At the HSE level, ordered Sr0.25Ca0.75RuP (I4mm) shows a calculated energy band gap of 0.0 eV. At the r2SCAN+SOC level, MgZrAuZn (F-43m) (on the lattice of MgZrAuAg) shows a calculated energy band gap of 0.0 eV. According to HSE12+SOC, LaNiZnSi (R3m) (using the LaNiZnAl cell parameters) has a calculated energy band gap of 0.0 eV. At the HSE level, CdHg2TeSSe (P2_1) shows a calculated energy band gap of 0.6 eV. According to SCAN, CaPd2GeAs (Fmm2) has a calculated energy band gap of 0.0 eV. At the DD-r2SCANH level, CaTe (calcium telluride) (P6_3/mmc) (uniaxially strained by +1.5% along [1-100]) shows a calculated energy band gap of 2.8 eV. As measured, unstrained CaTe (Fm-3m) has an optical gap of 4.1 eV. According to HSE, Ga2AlAs2P (Cm) has a calculated energy band gap of 1.9 eV. According to TASK, Ca2MgAsSb (Cmc21) (at 4 GPa) has a calculated energy band gap of 1.9 eV. According to HSE12s, HfScAu8Zn2 (P-1) has a calculated energy band gap of 0.0 eV. At the r2SCAN+rVV10 level, TiZrPtSe6 (P312) shows a calculated energy band gap of 0.5 eV. According to DD-PBE0, zinc-blende GaP (F-43m) has a calculated energy band gap of 2.1 eV. Experiment gives GaP (F-43m) a band gap of 2.26 eV (zinc blende, indirect). At the HSE level, La2PtPdP2 (P-6m2) shows a calculated energy band gap of 0.0 eV. At the HSE12 level, GeTiO4 (Cc) ((100) biaxial strain, ε = -2%) shows a calculated energy band gap of 6.9 eV. According to DD-r2SCANH, BeInAlTe2Se2 (C2) has a calculated energy band gap of 1.9 eV. At the HSE level, HoCo3B2 (P6/mmm) (+3% uniaxial strain along [11-20], other dimensions held) shows a calculated energy band gap of 0.0 eV. According to r²SCAN, CsCu2BiCl6 (R-3) (uniaxial strain ∥ [0001]: -3%, transverse dimensions constant) has a calculated energy band gap of 2.3 eV. At the PBEsol+D3(BJ) level, Ga2PAs (Cm) shows a calculated energy band gap of 0.9 eV. As measured, Ga2PAs (alloy, F-43m) has a band gap of 2.0 eV (300 K). According to PBEsol+D3(BJ), ordered Hg0.8Mg0.2S0.8Se0.2 (R3m) has a calculated energy band gap of 0.0 eV. At the HISS level, Ag2HgSnS4 (I-42m) (uniaxially strained by +1% along [001]) shows a calculated energy band gap of 1.6 eV. Measurements on unstrained Ag2HgSnS4 (orthorhombic) find a band gap of 1.38 eV (298 K). At the GGA-PBEsol level, Ba3B2Ti3O12 (P-62m) ((0001) biaxial strain, ε∥ = +1.6%, ε⊥ = 0) shows a calculated energy band gap of 2.2 eV. According to DD-RSH-CAM, chalcopyrite zinc silicon arsenide (I-42d) (at p = 2 GPa) has a calculated energy band gap of 1.7 eV. In the lab, ZnSiAs2 (I-42d) at ambient pressure shows a band gap of 1.74 eV. At the PBEsol+DMFT level, TaWMoP3 (R3) shows a calculated energy band gap of 0.0 eV. At the AM05 level, GaAl4As5 (R3m) shows a calculated energy band gap of 1.3 eV. According to HSE, Pb3SeTe2 (C2/c) has a calculated energy band gap of 1.0 eV.